{"compound": "Ta2Co", "space_group": "I4/mcm, No. 140", "system": "under uniaxial strain of +0.8% in the [001] direction", "method": "r2SCAN meta-GGA", "cell volume per atom [A^3/atom]": 15.4, "expt.": "unstrained Ta2Co (I4/mcm): volume 15.49 Å³/atom (diffraction)"}
{"compound": "HfZrO4", "space_group": "Cmmm", "system": "+2.25% shear strain between [100] and [001]", "method": "DFT (PBEsol)", "remark": "doubtful", "electron band mass [m_e]": 0.83}
{"compound": "Sr2CaTl2As4", "space_group": "C2/m, No. 12", "method": "r2SCAN meta-GGA", "cell volume per atom [A^3/atom]": 27.9}
{"compound": "ScOs2Ge2", "space_group": "I4/mmm, No. 139", "method": "HSE06 hybrid DFT", "calculated bandgap energy [eV]": 0.00}
{"compound": "Y4CoCuS2", "space_group": "Amm2", "system": "-3% biaxial strain in the (001) plane", "method": "WC", "cell volume per atom [A^3/atom]": 19.6}
{"compound": "Mg2RhAl3", "space_group": "R-3m, No. 166", "system": "external pressure of 15 GPa", "method": "r²SCAN+SOC", "calculated bandgap energy [eV]": 0.00}
{"compound": "Y4AuAsSe2", "space_group": "P2/m, No. 10", "system": "under uniaxial strain of -1.6% in the [010] direction", "method": "r2SCAN meta-GGA", "DOS within ~0.2 eV of EF [states/eV per atom]": 0.518, "strain-induced change in total energy [meV atom⁻¹]": 1.834, "uniaxial stress (+ tensile, − compressive) [GPa]": -1.455}
{"compound": "Zr4RuSi4", "space_group": "C2/m", "method": "PET-OMat-S (machine-learned potential)", "remark": "without LO-TO splitting", "maximum zone-center phonon frequency (no LO-TO splitting) [1/cm]": 409}
{"compound": "TiMnPtIn", "space_group": "F-43m, No. 216", "method": "DFT (PBEsol)", "remark": "doubtful", "ΔHf [eV per atom]": -0.32}
{"compound": "gadolinium vanadate", "space_group": "P2/c, No. 13", "system": "lattice parameters set to GdTaO4 values", "method": "HSE12s", "calculated bandgap energy [eV]": 3.99}
{"compound": "C2H6Hg", "space_group": "P21/c, No. 14", "method": "rVV10", "electron band mass [m_e]": 0.89}
{"compound": "Al3Te2Se2", "space_group": "C2/m", "system": "on the lattice of Sc3Te2Se2", "method": "DFT (PBEsol)", "DOS within ~0.2 eV of EF [states/eV per atom]": 0.232, "Voigt–Reuss–Hill shear modulus [GPa]": 26.83, "E_Hill [GPa]": 65.28, "isotropic Poisson ratio (VRH)": 0.216, "polycrystalline longitudinal elastic wave velocity vl [km/s]": 3.910, "speed of sound (shear waves, polycrystal) [km/s]": 2.352}
{"compound": "selenium dioxide", "space_group": "P1, No. 1", "method": "r²SCAN+D3(BJ)", "Voigt–Reuss–Hill shear modulus [GPa]": 13.21, "E_Hill [GPa]": 33.22, "isotropic Poisson ratio (VRH)": 0.257}
{"compound": "indium sulfide", "space_group": "Cc, No. 9", "system": "under uniaxial strain of -3% in the [010] direction", "method": "HSE06 hybrid DFT", "calculated direct gap Eg,dir [eV]": 2.749, "hole conductivity effective mass (directional harmonic mean) [m_e]": 1.108, "strain-induced change in total energy [meV atom⁻¹]": 1.714, "uniaxial stress (+ tensile, − compressive) [GPa]": -0.640, "expt.": "unstrained In2S3 (β, I41/amd): smallest direct gap 2.03 eV (300 K, optical)"}
{"compound": "NbMo", "space_group": "C2/m, No. 12", "method": "PET-OMAD-S (machine-learned potential)", "ΔHf [eV per atom]": -0.09}
{"compound": "In3NP2", "space_group": "P3m1, No. 156", "system": "(0001) plane strained biaxially by +0.8%", "method": "optB88-vdW", "calculated bandgap energy [eV]": 0.00}
{"compound": "Ru2CoNiAl4", "space_group": "P4/mmm, No. 123", "system": "P4/mmm site ordering, fraction of unlike pairs = 33%", "method": "RPA@r²SCAN", "energy difference ΔE with respect to the P4/mmm arrangement having 100% dissimilar-atom pairs [meV atom⁻¹]": 29.43}
{"compound": "IrPd3", "space_group": "Pm-3m", "method": "DFT-LDA", "Voigt–Reuss–Hill shear modulus [GPa]": 94.37, "E_Hill [GPa]": 253.8, "stiffness matrix element C11 [GPa]": 349.4, "stiffness matrix element C12 [GPa]": 233.6, "stiffness matrix element C44 [GPa]": 131.0, "isotropic Poisson ratio (VRH)": 0.345}
{"compound": "Ir8Fe", "space_group": "I4/mmm, No. 139", "method": "DFT (PBEsol)", "stiffness matrix element C13 [GPa]": 236.8, "stiffness matrix element C33 [GPa]": 589.0, "stiffness matrix element C44 [GPa]": 268.3, "highest spin moment of any atom [μB]": 2.059, "isotropic Poisson ratio (VRH)": 0.236, "polycrystalline longitudinal elastic wave velocity vl [km/s]": 5.541}
{"compound": "YSc4AlN6", "space_group": "P2/m, No. 10", "method": "HSE06 hybrid DFT", "calculated direct gap Eg,dir [eV]": 1.178}
{"compound": "CaLu2O4", "space_group": "Fd-3m", "method": "SCAN", "ΔHf [eV per atom]": -3.69}
{"compound": "RbLiMoO4", "space_group": "P31c", "system": "+1% biaxial strain in the (0001) plane", "method": "AM05", "calculated bandgap energy [eV]": 4.70}
{"compound": "W2NbS5Te", "space_group": "P3m1, No. 156", "method": "GFN1-xTB (tight binding)", "DOS within ~0.2 eV of EF [states/eV per atom]": 0.528, "Voigt–Reuss–Hill shear modulus [GPa]": 28.60, "E_Hill [GPa]": 75.14, "stiffness matrix element C11 [GPa]": 170.2, "stiffness matrix element C12 [GPa]": 33.03, "stiffness matrix element C13 [GPa]": 21.21}
{"compound": "InAt", "space_group": "Fm-3m, No. 225", "method": "HSE06 hybrid DFT", "calculated bandgap energy [eV]": 1.29}
{"compound": "Ce2O2Cl5", "space_group": "Cmmm, No. 65", "system": "(010) plane strained biaxially by -2.25%", "method": "MS0", "DOS within ~0.2 eV of EF [states/eV per atom]": 0.613, "strain-induced change in total energy [meV atom⁻¹]": 13.62, "average in-plane normal stress (+ tensile, − compressive) [GPa]": -3.653}
{"compound": "NbIrSi", "space_group": "P-62m, No. 189", "method": "HSE06 hybrid DFT", "remark": "doubtful: it includes the strain energy of another functional's geometry", "ΔHf [eV per atom]": -0.92}
{"compound": "Al3Se3S", "space_group": "R-3m, No. 166", "method": "SevenNet-0 (machine-learned potential)", "Voigt–Reuss–Hill shear modulus [GPa]": 26.75, "E_Hill [GPa]": 71.10, "stiffness matrix element C11 [GPa]": 108.7, "stiffness matrix element C12 [GPa]": 47.76, "stiffness matrix element C13 [GPa]": 46.56, "stiffness matrix element C33 [GPa]": 126.7}
{"compound": "Ti3Nb2Cr2", "space_group": "C2/m, No. 12", "method": "HSE06 hybrid DFT", "DOS within ~0.2 eV of EF [states/eV per atom]": 0.774}
{"compound": "KCdFBrCl", "space_group": "P1, No. 1", "method": "AM05", "remark": "doubtful: it includes the strain energy of another functional's geometry", "ΔHf [eV per atom]": -1.82}
{"compound": "HgTa2O6", "space_group": "P42/mnm", "system": "+1.5% biaxial strain in the (001) plane", "method": "HSE06 hybrid DFT", "calculated bandgap energy [eV]": 3.96}
{"compound": "chalcopyrite CdSiAs2", "space_group": "I-42d", "method": "SCAN+rVV10", "cell volume per atom [A^3/atom]": 23.6}
{"compound": "SnMgSSe", "system": "two-dimensional crystal", "method": "WC", "calculated bandgap energy [eV]": 1.50}